Calculated properties

Ge2Ga2Te5 in P-3m1, trigonal was studied in rev-vdW-DF2, where its length of lattice vector a equals 4.122 Å, its unit-cell parameter c equals 16.61 Å, its density ρ equals 6.268 g cm⁻³, its mean nearest-neighbour distance equals 2.841 Å, its shortest Ga nearest-neighbour distance equals 2.747 Å and its maximum distance from Ga to its first-shell neighbors equals 3.092 Å. Within SCAN, Ca3Zr3Sn2C2 in P-4m2, tetragonal (+1% biaxial strain in the (100) plane, other dimensions held) is found to have a computed energy band gap of 0.00 eV. NbRuNiSi2 in I-4m2, tetragonal was studied in PBE, where its DOS within ~0.2 eV of E_F equals 0.567 states/eV per atom, its intraband plasma frequency ω_p (isotropic average) equals 3.997 eV, its intraband plasma energy for polarisation parallel to the basal plane equals 3.516 eV, its intraband plasma energy for polarisation parallel to the c axis equals 4.818 eV, its ρ × λ (directional average) equals 12.04 10⁻¹⁶ Ω m² and its bulk resistivity × MFP, basal plane equals 16.04 10⁻¹⁶ Ω m². Within PBEsol, PtCuAl2 in P-3m1, trigonal is found to have a density ρ of 8.156 g cm⁻³, a mean nearest-neighbour distance of 2.535 Å, a length of lattice vector a of 3.799 Å, a unit-cell parameter c of 5.092 Å and an average Pt-site bond length (8 nearest neighbors) of 2.537 Å. SrInVO4 in I4mm, tetragonal (at 5 GPa) was studied in PBEsol, where its average volume per atom equals 12.4 Å3/atom. Within PW91, L12 TiCo3 (remark: doubtful) is found to have a net spin moment of 0.69 μ_B/atom. Ru9Rh in P-6m2, hexagonal was studied in PBEsol, where its DOS within ~0.2 eV of E_F equals 0.829 states/eV per atom. Within LDA, cubic perovskite PbSnO3 (at 4 GPa) is found to have a computed minimum direct band gap of 2.767 eV. Experimentally, PbSnO3 (Fd-3m) at ambient pressure has a band gap of 2.8 eV (powder, UV-vis diffuse reflectance). Within WC, Ga3PAs2 in Cm, monoclinic (Imm2 order) (remark: doubtful: it includes the strain energy of another functional's geometry) is found to have a configurational energy (Cm ordering taken as zero) of -2.033 meV per atom. Within PBE, 21R-SiC in R3m is found to have a computed energy band gap of 1.86 eV. Experiment gives it a band gap of 2.86 eV (21R, 4.2 K, indirect, exciton gap (exciton binding energy not added)). Heusler ZrCo2Sn was studied in r²SCAN, where its DOS within ~0.2 eV of E_F equals 0.195 states/eV per atom, its Fermi-surface average of v_F equals 5.195 10⁵ m/s, its spin polarization near E_F equals 95.59 %, its isotropic shear modulus μ (Hill approximation) equals 87.22 GPa, its aggregate Young's modulus Y (VRH) equals 221.7 GPa and its elastic tensor component C11 equals 254.3 GPa. Within PBEsol, CdP2 in I4122 is found to have an average volume per atom of 21.7 Å3/atom. Measurements on CdP2 (Pna21) find a volume of 23.07 Å³/atom (diffraction).